{"formula": "ScAlSe2O6F2", "sg": "Pm", "xc": "GGA-PBEsol", "lowest zone-center optical phonon frequency (negative if imaginary) [1/cm]": 51.69, "mean clamped-ion dielectric constant": 3.419, "directionally averaged long-wavelength refractive index": 1.849}
{"formula": "C1 Hf1 Se1 Zr1", "sg": "P6_3mc, No. 186", "case": "in the HfZrCS lattice", "xc": "r²SCAN", "near-Fermi-level density of states (DOS, window half-width ≈ 0.2 eV) [states/eV per atom]": 0.168}
{"formula": "C1 In1 Zr2", "sg": "R3m, No. 160", "xc": "mBEEF", "formation enthalpy [eV per atom]": -0.81}
{"formula": "Al2 Cu1 Ir1", "sg": "Cmme, No. 67", "xc": "HSE", "near-Fermi-level density of states (DOS, window half-width ≈ 0.4 eV) [states/eV per atom]": 0.058}
{"formula": "Cd1 S1", "sg": "R3m, No. 160", "case": "biaxial ε∥ = +0.75%, (0001) plane", "xc": "HSE", "volume [Å³ per atom]": 25.7, "lab value": "unstrained Cd1 S1 (F-43m): volume = 24.81 Å³/atom (diffraction)"}
{"formula": "N2 Zr3", "sg": "R-3m, No. 166", "case": "at 3 gigapascals", "xc": "r²SCAN", "lowest zone-center optical phonon frequency (negative if imaginary) [1/cm]": 101.2}
{"formula": "La6 S12 Te1", "sg": "R-3, No. 148", "xc": "HSE", "volume [Å³ per atom]": 27.1}
{"formula": "Ge2 Si4 Ti2 V1", "sg": "C222, No. 21", "xc": "HSE", "volume [Å³ per atom]": 13.9}
{"formula": "Al5 Mn1", "sg": "P-62m, No. 189", "case": "biaxial ε∥ = +1.5%, (0001) plane", "xc": "GGA-PBEsol", "lowest zone-center optical phonon frequency (negative if imaginary) [1/cm]": 171.4}
{"formula": "GeSi2", "sg": "P-3m1", "case": "+1% biaxial strain in the (0001) plane, other dimensions held", "xc": "Tersoff (force field)", "E(ε) − E(0) [meV per atom]": 2.878, "average in-plane stress (tensile positive) [GPa]": 2.167}
{"formula": "Al1 C1 Nb1 Ti1", "sg": "P6_3mc, No. 186", "xc": "PET-OMAD-S (machine-learned potential)", "elastic Debye temperature θD [K]": 613.4}
{"formula": "Cu1 Mg1 Pt6", "sg": "Fm-3m, No. 225", "xc": "r²SCAN", "EPC constant λ": 0.435, "electronic mean free path ℓ at room temperature [nm]": 8.605}
{"formula": "BaCu2HfS4", "sg": "I222", "case": "+2.4% uniaxial strain along [100]", "xc": "WC", "computed band gap Eg [eV]": 1.31}
{"formula": "Ag1 La1 Sc1 Y1", "sg": "P4mm, No. 99", "xc": "PET-OMat-S (machine-learned potential)", "volume [Å³ per atom]": 27.3}
{"formula": "ordered Sr0.5Ca0.5AlSiO4F", "sg": "C2, No. 5", "case": "(010)-plane biaxial strain: -2.25%, cell clamped out of plane", "xc": "evGW0@r2SCAN", "computed band gap Eg [eV]": 8.75}
{"formula": "Bi1 Rh1 Zr1", "sg": "F-43m, No. 216", "xc": "MS0", "formation enthalpy [eV per atom]": -0.88}